DFT results

[r2SCAN meta-GGA] Sc3Zn2Sn (P4/mmm): ρλ along the c-axis = 37.98 10⁻¹⁶ Ω m²
[PET-OMAD-S (machine-learned potential)] MgTiO3 (R32) (remark: without LO-TO splitting): highest-frequency Γ mode without LO–TO splitting = 760 1/cm [observed: MgTiO3 (R-3): highest zone-centre phonon = 714 cm⁻¹ (powder, 293 K, Raman spectroscopy)]
[r2SCAN meta-GGA] orthorhombic AgPd2Sr2 (Immm, #71), shear strain of +2.25% between the [010] and [100] directions: lowest zone-center optical phonon frequency (negative if imaginary) = 70.88 1/cm
[DFT (PBEsol)] Ca2TlIO6 (R3): lowest zone-center optical phonon frequency (negative if imaginary) = 64.04 1/cm, ε_∞ (isotropic average) = 4.296, direction-averaged n(0) = 2.073
[DFT-LDA] cubic PbCoNb (F-43m, #216): G_Hill = 69.55 GPa, Hill-averaged Young's modulus = 183.3 GPa, elastic stiffness constant C11 = 300.7 GPa, elastic stiffness constant C12 = 101.6 GPa, elastic stiffness constant C44 = 54.51 GPa
[DFT (PBEsol)] trigonal Y2CN2O2 (P-3m1, #164), in the unit cell of Lu2CN2O2: static relative permittivity = 10
[DFT (PBEsol)] triclinic KYNa2I5Br (P1, #1): lowest zone-center optical phonon frequency (negative if imaginary) = 32.12 1/cm, ε_∞ (isotropic average) = 3.390, direction-averaged n(0) = 1.841
[HSE06 hybrid DFT] cubic SnTi3 (Pm-3m, #221), uniaxial strain ∥ [111]: -0.5%: cell volume per atom = 18 Å^3/atom